Simulation summary

MS2 run on Al3GaP2Sb2 (space group C2) (remark: doubtful: it includes the strain energy of another functional's geometry) finished: energy of formation = -0.4 eV/atom
r2SCAN meta-GGA run on Ga3P2Sb (space group I-4m2), under 1.5 GPa finished: lattice constant a = 3.988 Å, lattice constant c = 16.92 Å, density = 4.849 g/cm³, mean distance to the nearest neighbour = 2.414 Å, shortest distance from Sb to its first shell of neighbours = 2.569 Å, longest distance from Sb to its first shell of neighbours = 2.569 Å
HSE06 hybrid DFT run on Hf4Au4InGa3 (space group P-43m) finished: theoretical band gap = 0.7 eV
r2SCAN+SOC run on Cu3BiS4 (space group I-42m) finished: volume = 20 Å³/atom
rVV10 run on W2Re (space group Cmmm) (remark: doubtful: it includes the strain energy of another functional's geometry) finished: energy of formation = 0.1 eV/atom
r2SCAN+D4 run on ZnGa2SiAs4 (space group I-42m) finished: theoretical smallest direct gap = 1.202 eV
DFT-LDA run on Na2Li2PtO4 (space group C2/m) (remark: doubtful: it includes the strain energy of another functional's geometry) finished: energy of formation = -1.6 eV/atom
HSE06 hybrid DFT run on Zn4SSe2Te (space group Pmm2) finished: theoretical smallest direct gap = 2.133 eV
DFT-LDA run on 2H delafossite silver aluminium oxide finished: theoretical band gap = 1.6 eV; vs measured: AgAlO2 (Pna21): band gap = 2.83 eV
HSE06 hybrid DFT run on CoNi2Ga (space group P4/mmm) finished: density of states within about 0.4 eV of the Fermi level = 0.347 states/eV per atom, spin polarisation near the Fermi level = -21.62 %, largest spin moment on one atom = 2.066 μB
DFT (PBEsol) run on SrPtF (space group R-3m) finished: theoretical band gap = 0.0 eV
HSE06 hybrid DFT run on Mn3Te4 (space group R-3m) finished: theoretical band gap = 0.0 eV
r2SCAN+D3(BJ) run on tetradymite-type Bi2Se2Te, under 6 GPa finished: volume = 27 Å³/atom; vs measured: Bi2Se2Te (R-3m) at ambient pressure: volume = 29.43 Å³/atom (diffraction)
MACE-MPA-0 (machine-learned potential) run on BaCaSi4 (space group C222_1) finished: bulk modulus = 61 GPa
r2SCAN+D3(BJ) run on ZrPt2Se5Te (space group Cm) finished: energy of formation = -0.7 eV/atom
PET-OMat-S (machine-learned potential) run on MgCd4Te5 (space group I-4m2) finished: elastic constant C44 = 17.90 GPa, Poisson's ratio (Hill average) = 0.335, longitudinal speed of sound in a polycrystal = 3.171 km/s, transverse speed of sound in a polycrystal = 1.579 km/s, elastic Debye temperature = 159.8 K